Simulation summary

With r2SCAN+D4, we obtain for RbNa2H3 [Immm, orthorhombic] a calculated direct band gap of 3.654 eV.
Calculations on Ti3Ta2NbC6 [P-3m1] with PBEsol yield a calculated Eg of 0.00 eV.
Calculations on Ag2Cu [P4/nmm] with PBEsol yield a wavenumber of the lowest-lying optical phonon at the Brillouin zone centre (negative if imaginary) of 69.42 cm^-1.
Calculations on InBPSb [Pmm2] with revTPSS yield a density of states within about 0.2 eV of the Fermi energy of 0.239 states/eV per atom.
Calculations on RhNiCd2 [P4/mmm, tetragonal] with r2SCAN yield a density of states within about 0.2 eV of the Fermi energy of 0.374 states/eV per atom and a mean Fermi speed of 5.038 10⁵ m/s.
With HSE06, we obtain for β-cristobalite silicon dioxide [I-42d, tetragonal] a calculated direct band gap of 7.551 eV. As measured, SiO2 (P42/mnm) has an optical gap of 8.75 eV (single crystal, 290 K, optical absorption threshold).
Calculations on BN (boron nitride) [Fmm2, orthorhombic] (+3.6% shear strain between [001] and [010]) with GFN1-xTB (tight binding) yield a ΔE vs. the undeformed cell of 0.003 meV/atom and a tangential stress of -0.006 GPa.
Calculations on Te4AsP3Cl4 [P3m1, trigonal] with HSE06+D3 (remark: doubtful: the cell and its end members may not have kept one structure) yield a mixing energy relative to TeAsCl and TePCl in the P3m1 structure of -9.762 meV/atom.
Calculations on Ti3Cu2Al3 [P3m1, trigonal] with r2SCAN yield a magnetization M of 0.31 μ_B/atom.
With PBEsol, we obtain for OsB (osmium monoboride) [I41md, tetragonal] a phonon-limited basal-plane resistivity at 300 K of 21.33 μΩ-cm, a phonon-limited resistivity along the c axis at 300 K of 19.78 μΩ-cm, an e-ph coupling constant of 0.521 and an electron mean free path (EMFP) at 300 K of 5.151 nm.
Calculations on ordered Mo0.25W0.75 [Immm, orthorhombic] with PBEsol yield a wavenumber of the lowest-lying optical phonon at the Brillouin zone centre (negative if imaginary) of 130.2 cm^-1.
Calculations on Nb5Si [Cmmm] with PET-OMat-S (machine-learned potential) yield a mean atomic volume of 17.5 Å³/atom.